DFT results

Compound & Symmetry & System & Theory & Remark & Cell volume per atom [Å3/atom] & measured \\
\hline
PbSe6Sr5 & P-31m & - & r2SCAN0 & - & 30.8 & - \\
GaIn3O & Pm-3m & - & DFT (LDA) & - & 20.8 & - \\
Hf4SSe9Ti & P3m1 & - & HSE06+D3(BJ) & - & 22.8 & - \\
Pd2Ta & Immm & - & PET-OMat-S (machine-learned potential) & - & 15.9 & volume 15.36 Å³/atom (diffraction) \\
MgPbPd4SnY & C2/m & - & DFT-PBEsol & - & 18.1 & - \\
CoCuTiZn & F-43m & - & DFT-r2SCAN & - & 12.9 & - \\
Co2FeMnPd4 & Pmm2 & - & SevenNet-0 (machine-learned potential) & - & 14.0 & - \\
Ba2N (dibarium nitride) & R-3m & - & rev-vdW-DF2 & - & 33.8 & volume 35.03 Å³/atom (293 K, diffraction) \\
IrPb2 & Fm-3m & - & BLYP & - & 27.1 & - \\
GeHfTa & I4/mmm & - & PET-OMat-S (machine-learned potential) & - & 18.4 & - \\
Hg2Pb2SeTe3 & R-3m & - & DFT-PBEsol & - & 28.9 & - \\
Ir4MgSc & F-43m & uniaxial strain ∥ [111]: -0.5% & DFT-PBEsol & - & 16.2 & - \\
Ag2V3 & I4/mmm & - & DFT-r2SCAN & - & 14.9 & - \\
Fe3SSe3 & R-3m & - & SevenNet-0 (machine-learned potential) & - & 17.4 & - \\
La2SiO5 (lanthanum oxyorthosilicate) & C2/c & +3% equibiaxial strain in (001) & DFT-r2SCAN & - & 16.8 & - \\
CsI5NiRb & Imm2 & - & PET-OMat-S (machine-learned potential) & - & 45.7 & - \\
H2SSe3V2 & R3m & - & PET-OMAD-S+D3(BJ) (machine-learned potential) & doubtful: it relaxed to a cell whose proportions differ from the given one's by over 8% & 13.1 & - \\
GePd2 & P4/nmm & - & PET-MAD-S 1.6 (machine-learned potential) & - & 15.5 & - \\
InPd2Zn & Fm-3m & - & DFT-PBEsol & - & 15.5 & - \\
In (indium) & I4/mmm & - & DFT-r2SCAN & - & 26.3 & volume 26.14 Å³/atom (diffraction) \\
AgIr2Mo4Pt & Pmm2 & +0.75% equibiaxial strain in (001) & DFT-r2SCAN & - & 15.3 & - \\
Ba2SnTiO6 & Fm-3m & -1.5% uniaxial strain along [110] & PET-MAD-S 1.6 (machine-learned potential) & - & 13.3 & - \\
F2HNa & R-3m & - & r2SCAN+rVV10 & - & 11.2 & volume 11.98 Å³/atom (diffraction) \\
PtSeTe & C2/m & - & rVV10 & - & 24.5 & - \\
GeSi5 & C222 & - & SG4 & - & 20.2 & - \\
HgIrS4 & P2/m & - & PET-MAD-S 1.6 (machine-learned potential) & - & 19.8 & - \\
Nb3Cr2Mo4 & P-3m1 & - & DFT-r2SCAN & - & 15.4 & - \\
Cr3Sb2V3 & R32 & pressurized to 10 GPa & MS-PBEl & - & 13.4 & - \\
Mn2Fe3In4 & P-3m1 & at 12 GPa & rVV10 & - & 15.0 & - \\
C10H8As3O6V & C2 & - & r2SCAN+rVV10 & - & 12.7 & - \\
InAt & Fm-3m & - & LAK & - & 48.9 & - \\
AsBaBiMg2 & Cm & ordered Cm structure with 61% unlike-atom pairs & DFT-HSE06 & - & 30.4 & - \\